## orthorhombic In3Al2P3As2 in Imm2, +1% biaxial strain in the (001) plane
GFN1-xTB (tight binding) results
volume: 24.7 Å³ per atom

## trigonal CdSn2Se2Te in P3m1, -3% biaxial strain in the (0001) plane
PET-MAD-S 1.6 (machine-learned potential) results
volume: 27.1 Å³ per atom

## WC-type molybdenum monocarbide, +2% biaxial strain in the (0001) plane
LDA results
volume: 10.4 Å³ per atom

## hexagonal ZrAgAl in P-6m2
SOGGA results
volume: 18.1 Å³ per atom

## SnGe6Pb in R3m
PBEsol results
volume: 26.3 Å³ per atom

## Sr2Si2As3P in C2
HSE06 results
volume: 24.8 Å³ per atom

## monoclinic Hg3ZnSeS2Te in Cm
Stillinger-Weber (force field) results
volume: 26.5 Å³ per atom

## trigonal BaCa2P2 in P-3m1
HSE06 results
volume: 30.8 Å³ per atom

## VTa4MoC6 in P-3m1
PET-OMAD-S (machine-learned potential) results
volume: 10.5 Å³ per atom

## tetragonal In3NAs2 in I-4m2
MS0 results
volume: 23.6 Å³ per atom

## monoclinic Rb2AuCuSe2 in C2/m
r2SCAN+D3(BJ)-ATM results
volume: 33.3 Å³ per atom

## γ-indium monoselenide, -1% biaxial strain in the (0001) plane
HSE06+D3(BJ) results
volume: 27.7 Å³ per atom

## moganite (silica) in C2/c, +3% biaxial strain in the (100) plane
PBEsol+D3(BJ) results
volume: 11.9 Å³ per atom
lab value: unstrained SiO2 (C2/c): volume = 12.67 Å³/atom (298 K, diffraction)

## monoclinic ordered In0.5Ga0.5Sb in Cm
HISS results
volume: 31.3 Å³ per atom

## tetragonal TiCrRu2Ir4 in P4/mmm
PBEsol results
volume: 13.6 Å³ per atom

## monoclinic In8SnPb in C2/m, -1.6% biaxial strain in the (010) plane
HSE06 results
volume: 26.9 Å³ per atom

## SnPb3Se2Te2 in Fmm2
PBEsol results
volume: 31.0 Å³ per atom

## Zn2GeSiN4 in I-42m, -1% uniaxial strain along [001]
PET-OMat-S (machine-learned potential) results
volume: 11.0 Å³ per atom

## monoclinic In3GaTeS3 in Pm, +1.5% biaxial strain in the (001) plane
PBEsol results
volume: 25.0 Å³ per atom

## alpha-zinc pyrovanadate, -1.5% uniaxial strain along [001]
r2SCAN0 results
volume: 12.9 Å³ per atom
lab value: unstrained Zn2V2O7 (C2/m): volume = 12.71 Å³/atom (diffraction)

## hexagonal YNiBi in P6_3/mmc
PET-OMat-S (machine-learned potential) results
volume: 22.4 Å³ per atom

## TiGaSi in Cmcm, +2.4% biaxial strain in the (001) plane
SevenNet-0 (machine-learned potential) results
volume: 15.4 Å³ per atom

## orthorhombic Ga2Al2N3As in Pmm2
PBEsol results
volume: 13.2 Å³ per atom

## KLiO in F-43m
rSCAN results
volume: 16.2 Å³ per atom